{"formula": "AgCu₇", "sg": "#123", "xc": "r²SCAN", "V/N [A^3/atom]": 12.2}
{"formula": "wurtzite HgS", "sg": "P63mc", "xc": "r2SCAN+D3(BJ)", "energy relative to zinc blende [meV atom⁻¹]": 1.95}
{"formula": "MgZn₃Te₃Se", "sg": "#38", "xc": "SevenNet-l3i5 (machine-learned potential)", "V/N [A^3/atom]": 29.3}
{"formula": "rock-salt ZrN", "sg": "Fm-3m", "case": "-3% biaxial strain in the (111) plane", "xc": "PET-OMat-S (machine-learned potential)", "V/N [A^3/atom]": 11.7, "expt.": "unstrained ZrN (Fm-3m): volume = 11.99 Å³/atom (diffraction)"}